Calculated properties

Ni6Zn2C in P4/mmm by r2SCAN, for the best-conducting or the mean polarisation (remark: above a zero of ε1 at 0.21 eV that is too damped to count) → lowest plasmon energy (best-conducting or mean polarization) 15.09 eV
WC-type NbN in P-6m2 by DFT (r2SCAN) → shear modulus μ 226 GPa, Young's modulus E 553 GPa; vs experimental value: NbN (hexagonal): Young's modulus = 480 GPa; NbN (phase not stated): shear modulus = 156 GPa (isotropic average)
Mg2SnGeP4 in I-4 by DFT (r2SCAN) → atomic volume 23.5 Å^3/atom
Ba3Sr4O7 in R-3m by hybrid DFT (HSE06) → static k value 28.1
Ba(BF4)2 in C2/m by rev-vdW-DF2 → total magnetic moment per atom 0.00 μ_B/atom
AgAlGeSe4 in I-4 by DFT (r2SCAN) → total magnetic moment per atom 0.00 μ_B/atom
scheelite-type BaWO4 in I41/a by r2SCAN+U → bulk modulus K 63 GPa; vs experimental value: bulk modulus = 57 GPa (scheelite, powder x-ray diffraction under pressure)
PbRhTe in P2_1/c by DFT (r2SCAN) → total magnetic moment per atom 0.00 μ_B/atom
Mg2Sn9O13 in C2/m by r2SCAN, for the best-conducting or the mean polarisation (remark: above a zero of ε1 at 1.42 eV that is too damped to count) → lowest plasmon energy (best-conducting or mean polarization) 3.31 eV
cubic pyrochlore scandium pyrogermanate (100) surface by DFT (r2SCAN) → surface energy per unit area 2.25 J m⁻²
Ca3SnN3 in R-3, (3-2-12) surface by DFT (r2SCAN) → surface energy per unit area 0.80 J m⁻²
Y5Ni2Bi in I4/mcm by the Boltzmann equation for a metal (on r2SCAN's electron-phonon coupling, with PBEsol's spin-orbit correction) → electron MFP at 300 K (r²SCAN, incl. SOC correction if any) 1.4 nm, phonon contribution to the electrical resistivity at 300 K at the r2SCAN level, with any spin-orbit coupling (SOC) correction included 265.82 micro-ohm cm, r2SCAN square-wire resistivity ρ (w = 8 nm, T = 300 K, any SOC correction included) 249.8 micro-ohm cm, electron mean free time in the Drude model at 300 K 5.95 fs, resistivity anisotropy ρ_max/ρ_min (r2SCAN, with any spin-orbit correction) 1.31, phonon-limited resistivity at 300 K along the most conductive direction (r2SCAN, with any spin-orbit correction) 224.36 micro-ohm cm
HoCu2Ge2 in I4/mmm by r2SCAN+rVV10 → D_calc 8.93 g cm⁻³, energy above the lowest-energy combination of other phases -36 meV atom⁻¹, density of states at the Fermi energy 0.21 per eV per atom
CaCoGe2O6 in C2/c by r2SCAN+U, with HSE06's ε∞ → static k value 9.2
NpBi3 in Pm-3m by DFT (r2SCAN) → bulk modulus K 57 GPa
NdZnSbO in P4/nmm by hybrid DFT (HSE06) (remark: 4f levels left out) → calculated Eg (direct) 0.86 eV
melilite-type Ba2CoGe2O7 by r2SCAN+U+rVV10 → atomic volume 16.1 Å^3/atom; vs experimental value: volume = 16.32 Å³/atom (300 K, diffraction)
calcium magnesium orthosilicate olivine by DFT (r2SCAN) → κ_lat along the highest-conductivity axis (T = 300 K, r²SCAN) 7.74 W/mK
Ge2S3 in Pnma by r2SCAN+rVV10 → shear modulus μ 18 GPa, Young's modulus E 46 GPa; vs experimental value: Ge2S3 (amorphous): shear modulus = 10.46 GPa (glass, listed for glass transition range)
Rh7Sn in P4/mmm by DFT (r2SCAN) → D_calc 12.07 g cm⁻³, energy above the lowest-energy combination of other phases 22 meV atom⁻¹, cohesive energy (E_coh) 5.26 eV per atom, density of states at the Fermi energy 1.16 per eV per atom
Bi2Sn2Te5 in P-3m1 by HSE06+D3 → direction-averaged LTC in the isotopically pure limit at 300 K (phonon BTE at the HSE06 level) 1.99 W/mK
LaPd5 (10-10) surface in P6/mmm by DFT (PBEsol) → surface energy per unit area 1.55 J m⁻²
D022-TiGa3 (001) surface in I4/mmm by DFT (r2SCAN) → surface energy per unit area 1.55 J m⁻²
Mg3WO6 in P2_1/c by a calculation of effective masses (r2SCAN on HSE06's structure, without spin-orbit coupling) → electron density-of-states effective mass 2.49 m_e, hole DOS mass 5.53 m_e, direction-averaged hole mass 3.72 m_e, minimum energy separation to the next conduction band for states near the CBM 0.21 eV, minimum directional electron effective mass 1.40 m_e, effective electron mass mn* in the direction of largest mass 2.43 m_e
ScPd4Al3 in R-3m by DFT (r2SCAN) → total magnetic moment per atom 0.00 μ_B/atom
AgMg2GaS4 in I-42m by r2SCANh → total magnetic moment per atom 0.00 μ_B/atom
Ag2CdO4 in I41/amd by Boltzmann equation in the hybrid HSE06 → relative coherence contribution to the lattice thermal conductivity at 300 K (BTE, HSE06) 3.78 %, ratio of κL along the most conductive direction to that along the least conductive at 300 K (Boltzmann transport, HSE06) 8.97, HSE06-BTE phonon thermal conductivity at 300 K, minimised over all directions 2.52 W/mK, average phonon linewidth-to-frequency ratio at 300 K from the Boltzmann transport equation with HSE06 1.65 %, Tr(κph)/3 at 300 K at the HSE06 level 15.9 W/mK
Ti5Si2N3 in R-3m by DFT (r2SCAN) → atomic volume 11.7 Å^3/atom
YWB4 in Pbam by hybrid DFT (HSE06) → calculated Eg (direct) 0.55 eV
RhZn6 (112) surface in C2/c by r2SCAN+rVV10 → surface energy per unit area 1.37 J m⁻²
CdAlON in Pmc21 by DFT (r2SCAN) → max. principal κL (300 K, BTE, r2SCAN) 26.15 W/mK
Al2GeS (001) surface in I-42d by r2SCAN+rVV10 → surface energy per unit area 1.10 J m⁻²